First-principles data

With r²SCAN, we obtain for LiZnPS4 in I-4 a mean atomic volume of 20 Å³/atom. When it is measured, the volume is 20.96 Å³/atom (diffraction).

With r²SCAN, we obtain for the strontium silver selenide SrAg2Se2 in P-3m1, trigonal a mean atomic volume of 25 Å³/atom.

Calculations on the iron aluminum silicide Fe5AlSi4 in P4/mmm, tetragonal with r²SCAN yield a bulk modulus B of 258 GPa.

With r²SCAN, we obtain for the platinum aluminum phosphide Pt5AlP in P4/mmm, tetragonal a ΔHf of -0.7 eV atom⁻¹.

With r2SCAN with spin-orbit coupling in second variation, we obtain for Y3ThFe8 in R3m a μ_orb of the most magnetic atom (r2SCAN) of 0.041 Bohr magnetons.

Calculations on C2H6PONSCl2 in P-1, triclinic with r2SCAN+rVV10 yield a mean atomic volume of 13 Å³/atom. Experimentally, it has a volume of 13.27 Å³/atom (143 K, diffraction).

Calculations on the copper zinc chloride Cu2ZnCl4 in I-42m, tetragonal with HSE06 yield a calculated min. direct gap of 3.18 eV.

Calculations on NaCrSi2O6 pyroxene with r2SCAN+U (remark: the magnetic order is undecided) yield a net spin moment of 0.3 μB per atom.

With r2SCAN+rVV10, we obtain for stannite Cu2HgGeTe4 in I-42m a ΔHf of -0.1 eV atom⁻¹.

Calculations on zinc-blende ZnO with HSE06 yield a net spin moment of 0.0 μB per atom. In the lab, ZnO (P63mc) shows a saturation moment per atom of 0.0045 μB (298 K, defect-induced, 480 nm sputtered oxygen-tuned film; thicker films diamagnetic, SQUID magnetometry).

With r²SCAN, we obtain for the ruthenium niobium oxide RuNbO4 in C2/m, monoclinic (remark: the magnetic order is undecided) a net spin moment of 0.0 μB per atom.

Calculations on YIn(PO4)2 in I-4m2, tetragonal with r²SCAN yield a ΔHf of -2.7 eV atom⁻¹.

Calculations on the thorium ruthenium silicide ThRu2Si2 in I4/mmm, tetragonal with r²SCAN yield a modulus of rigidity (G) of 97 GPa and a Young modulus of 245 GPa.

With r2SCAN+rVV10, we obtain for a (001)-oriented surface of CsTa(PO4)2 in C2/m, monoclinic (remark: may be polar) a surface energy γ of 1.2 J/m².

Calculations on the lanthanum bismuth oxide La3BiO7 in Cmcm, orthorhombic with HSE06 yield a calculated E_gap of 2.7 eV.

Calculations on a (114)-oriented surface of hafnium nickel phosphide Hf4Ni3P8 in P-4m2, tetragonal (no spin) with r²SCAN yield a work function φ of 4.6 eV.

With r²SCAN, we obtain for a (110)-oriented surface of intermetallic V4Zn in I4/mmm, tetragonal a surface energy γ of 2.2 J/m².

Calculations on Mg2GaSbN4 in Pmn21, orthorhombic with r²SCAN yield a ρ of 4.79 g/cc, an energy relative to competing phases of 0 meV atom⁻¹ and a cohesive energy (E_coh) of 4.06 eV atom⁻¹.

With r²SCAN, we obtain for SmCo4Cu in P-6m2 (remark: 4f moments left out) a net spin moment of 1.0 μB per atom.

Calculations on rock-salt lanthanum antimonide in Fm-3m, cubic with PBEsol yield a ρ of 6.44 g/cc, an energy relative to competing phases of -179 meV atom⁻¹ and a density of states at the Fermi level of 0.13 per eV per atom.

With r²SCAN, we obtain for Ti2O(PO4)2·2H2O in P-1, triclinic a modulus of rigidity (G) of 28 GPa and a Young modulus of 72 GPa.

Calculations on the lanthanum aluminum oxide La4Al3O10 in I4/mmm, tetragonal with r²SCAN yield a ρ of 6.68 g/cc, an energy relative to competing phases of 45 meV atom⁻¹, a cohesive energy (E_coh) of 6.75 eV atom⁻¹ and a density of states at the Fermi level of 0.14 per eV per atom.

With r²SCAN, we obtain for Y6In3O in Cmc21 a modulus of rigidity (G) of 25 GPa and a Young modulus of 65 GPa.

Calculations on In3AlSb4 in P-43m with r2SCAN+rVV10 yield a bulk modulus B of 49 GPa.

With r²SCAN, we obtain for the lithium beryllium fluoride Li4BeF6 in P-1, triclinic a bulk modulus B of 36 GPa.

With r²SCAN, we obtain for the lanthanum thorium silicide LaTh2Si6 in P6/mmm, hexagonal a ΔHf of -0.6 eV atom⁻¹.

With r²SCAN, we obtain for intermetallic La2Rh7 in R-3m, rhombohedral a net spin moment of 0.0 μB per atom.

With r²SCAN, we obtain for the barium indium oxide BaInO3 in Pm-3m, cubic a modulus of rigidity (G) of 46 GPa and a Young modulus of 122 GPa.

With r2SCAN+rVV10, we obtain for LiZnPO4·H2O in Pna21 a calculated E_gap of 4.8 eV.

Calculations on aluminum metaphosphate in Cc, monoclinic with r2SCAN+rVV10 yield a bulk modulus B of 79 GPa.

With r²SCAN, we obtain for Ga2GeSe in I-42d, tetragonal a ΔHf of -0.4 eV atom⁻¹.

With r2SCAN+U, we obtain for the barium aluminum chromium fluoride Ba2AlCr2F11 in P32, trigonal a net spin moment of 0.0 μB per atom.